{"compound": "LiFeP", "space_group": "P4/nmm", "method": "LDA (VWN)", "density of states within about 0.2 eV of the Fermi energy [states/eV per atom]": 0.507}
{"compound": "Hf4TaC5", "space_group": "#166", "system": "(10-10) in-plane biaxial strain of +2%", "method": "PBEsol", "density of states within about 0.2 eV of the Fermi energy [states/eV per atom]": 0.214, "strain energy Es [meV atom⁻¹]": 17.25, "mean in-plane stress (negative in compression) [GPa]": 11.27}
{"compound": "PbSiCSn", "space_group": "#160", "system": "shear strain of +1.5% between the [1-100] and [0001] directions", "method": "LDA", "density of states within about 0.2 eV of the Fermi energy [states/eV per atom]": 0.315, "average Fermi velocity [10⁵ m/s]": 9.104, "strain energy Es [meV atom⁻¹]": -0.057, "τ [GPa]": -0.056}
{"compound": "Nd2FeO4", "space_group": "I4/mmm", "method": "PBEsol", "density of states within about 0.2 eV of the Fermi energy [states/eV per atom]": 1.911, "spin polarization near EF [%]": 69.49, "largest local magnetic moment (spin contribution) [μ_B]": 2.749}
{"compound": "TaSe2", "space_group": "#166", "system": "lattice fixed to that of TaS2", "lab value": "TaSe2 (P63/mmc): plasma energy 0.746 eV (along c, from the spectral weight below 2,000 cm⁻¹, by infrared reflectivity, on a single crystal); unstrained TaSe2 (P63/mmc): plasma energy 0.746 eV (single crystal, along c, polarised reflectivity)", "method": "PBE+D3(BJ)", "density of states within about 0.2 eV of the Fermi energy [states/eV per atom]": 0.484, "average Fermi velocity [10⁵ m/s]": 6.020, "polarization-averaged intraband plasma energy [eV]": 5.121, "ħω_p,ab [eV]": 5.809, "c-axis Drude plasma frequency [eV]": 3.345, "(ρλ)_avg over directions [10⁻¹⁶ Ω m²]": 11.98}
{"compound": "PbFeO2", "space_group": "#123", "method": "r2SCAN", "density of states within about 0.2 eV of the Fermi energy [states/eV per atom]": 0.267, "average Fermi velocity [10⁵ m/s]": 3.329, "spin polarization near EF [%]": -56.05, "largest local magnetic moment (spin contribution) [μ_B]": 3.403}
{"compound": "CuGaSe2", "space_group": "#31", "system": "biaxially strained by +2% in the (100) plane, cell otherwise fixed", "method": "LDA", "density of states within about 0.2 eV of the Fermi energy [states/eV per atom]": 0.063, "strain energy Es [meV atom⁻¹]": 8.603, "mean in-plane stress (negative in compression) [GPa]": 3.155}
{"compound": "NbWIr6", "space_group": "#187", "system": "uniaxially strained by -1% along [0001]", "method": "optB86b-vdW", "density of states within about 0.2 eV of the Fermi energy [states/eV per atom]": 0.439}
{"compound": "face-centered cubic Ni", "lab value": "ordered moment 0.6 μB (for Ni, reduced to saturation at 0 K)", "method": "revPBE", "density of states within about 0.2 eV of the Fermi energy [states/eV per atom]": 1.586, "average Fermi velocity [10⁵ m/s]": 2.949, "spin polarization near EF [%]": -78.73, "largest local magnetic moment (spin contribution) [μ_B]": 0.668}
{"compound": "BaSb2", "space_group": "#191", "method": "TPSS", "density of states within about 0.2 eV of the Fermi energy [states/eV per atom]": 0.564, "average Fermi velocity [10⁵ m/s]": 4.871}
{"compound": "EuGe2-type CaSi2", "space_group": "P-3m1", "system": "-2.25% biaxial strain in the (11-20) plane, other dimensions held", "method": "LDA", "density of states within about 0.2 eV of the Fermi energy [states/eV per atom]": 0.189, "average Fermi velocity [10⁵ m/s]": 6.661, "mean in-plane stress (negative in compression) [GPa]": -3.776}
{"compound": "HfTaS2Se2", "system": "two-dimensional structure", "method": "PBE", "density of states within about 0.2 eV of the Fermi energy [states/eV per atom]": 0.352}
{"compound": "CuScO2", "space_group": "#123", "method": "PBE", "density of states within about 0.2 eV of the Fermi energy [states/eV per atom]": 0.312, "average Fermi velocity [10⁵ m/s]": 5.026}
{"compound": "AgNiCu2", "space_group": "P4mm", "method": "PBE", "remark": "doubtful", "density of states within about 0.2 eV of the Fermi energy [states/eV per atom]": 0.519}
{"compound": "InGaNAs", "space_group": "#160", "system": "(0001) in-plane biaxial strain of -3%", "method": "WC", "density of states within about 0.2 eV of the Fermi energy [states/eV per atom]": 0.126}
{"compound": "TiNbCN", "space_group": "#160", "method": "PBE", "density of states within about 0.2 eV of the Fermi energy [states/eV per atom]": 0.339, "average Fermi velocity [10⁵ m/s]": 6.372}